DFT results

Crystal & Symmetry & Case & Theory & Remark & Result & measured \\
\hline
Zr2AlB6 & R-3m & - & BEEF-vdW & - & DOS near E_F (about ±0.4 eV) 0.166 states/eV per atom; Hill shear modulus 185.5 GPa; aggregate Young's modulus Y (VRH) 434.7 GPa; maximum zone-centre vibrational frequency of the computational cell 868.8 cm-1; mixing energy relative to ZrB2 and AlB2 in the P6/mmm structure 58.81 meV per atom; VRH Poisson's ratio 0.172 & - \\
cadmium metatantalate (CdTa2O6) & C2/m & - & PET-OMAD-S (machine-learned potential) & - & Hill shear modulus 47.95 GPa; aggregate Young's modulus Y (VRH) 126.2 GPa; VRH Poisson's ratio 0.316; polycrystalline longitudinal sound velocity 4.738 km/s; isotropic aggregate V_S 2.459 km/s; elastic Debye temperature θ_D 346.1 K & - \\
ordered AlP0.8Sb0.2 & Cm & with the lattice vectors of Ga5P4Sb & GGA-PBEsol & without LO-TO splitting & highest Γ-point phonon frequency 440 cm-1 & - \\
L12 Pt3Cd & - & +1.6% equibiaxial strain in (001), other strain components zero & r²SCAN & without LO-TO splitting & highest Γ-point phonon frequency 174 cm-1 & - \\
Ca2PtSe & R-3m & - & PET-MAD-S 1.6+D3(BJ) (machine-learned potential) & - & bulk elastic modulus 50 GPa & - \\
Ru2TiCN2 & I4/mmm & with the lattice vectors of Hf2TiCN2 & LAK & - & net magnetic moment μ 0.45 μ_B/atom & - \\
Ac4N2Se2O & Cm & - & GGA-PBEsol & - & ⟨ε_∞⟩ 6.185; long-wavelength refractive index n_∞ averaged over polarisation directions 2.487 & - \\
SrSn2SbAs & C2/m & - & HSE & - & ΔH_f -0.51 eV atom⁻¹ & - \\
LaYGe2 & Amm2 & - & SevenNet-l3i5 (machine-learned potential) & - & lowest q = 0 optical phonon frequency ν_opt (minus sign if imaginary) 67.00 cm-1 & - \\
Sc3Ti3Ru2Al4 & I4/mmm & - & HSE & - & calculated electronic band gap 0.00 eV & - \\
Rh2CuAl & Fm-3m & - & r²SCAN & - & lowest q = 0 optical phonon frequency ν_opt (minus sign if imaginary) 186.2 cm-1 & - \\
LaOH & R-3m & with the lattice vectors of AcOH & GGA-PBEsol & - & static dielectric constant ε_0 20.4 & - \\
NiAu3 & P4/mmm & (001) in-plane biaxial strain of -1.5% & MACE-MPA-0 (machine-learned potential) & without LO-TO splitting & highest Γ-point phonon frequency 184 cm-1 & - \\
Mn2CoMoO6 & R3 & - & optB88-vdW & doubtful: it includes the strain energy of another functional's geometry & ΔH_f -1.74 eV atom⁻¹ & - \\
ordered K0.5Na0.5TaO3 & Fm-3m & - & GGA-PBEsol & - & ΔH_f -2.73 eV atom⁻¹ & - \\
rutile SnO2 & P42/mnm & - & rev-vdW-DF2 & - & volume 12.4 Å3/atom & volume = 11.91 Å³/atom (diffraction) \\
V4FeW3 & Im-3m & [110]–[001] shear strain: +5.4% & HSE & - & DOS near E_F (about ±0.2 eV) 0.364 states/eV per atom; strain energy per atom 9.941 meV per atom; shear stress σ_s 5.054 GPa & - \\
φ-AgIn2 & I4/mcm & - & SevenNet-0 (machine-learned potential) & - & volume 23.6 Å3/atom & volume = 22.17 Å³/atom (diffraction) \\
NiCu3Al4 & P4/mmm & - & SOGGA & - & ΔH_f -0.32 eV atom⁻¹ & - \\
PNbO4 & Cmcm & - & HSE & - & calculated density 3.157 g cm⁻³; average nearest-neighbor distance ⟨d_NN⟩ 1.718 angstrom; lattice constant a 3.819 angstrom; length of lattice vector b 16.55 angstrom; cell parameter along the c axis 6.256 angstrom; P-site bond length averaged over the 7 nearest neighbours 2.610 angstrom & - \\
Ta2Pt3 & I4/mmm & - & optB86b-vdW & - & DOS near E_F (about ±0.2 eV) 0.575 states/eV per atom & - \\
Cd4SnSe5 & I4/mmm & +2% strain along the [110] axis, no transverse cell relaxation & HSE & - & calculated electronic band gap 0.00 eV & - \\
ordered Ag2ZrSe1.5S1.5 & Cm & - & GGA-PBEsol & - & electron effective mass m* 1.06 mₑ & - \\
P2Te2SeS & P-1 & - & rev-vdW-DF2 & without LO-TO splitting & highest Γ-point phonon frequency 450 cm-1 & - \\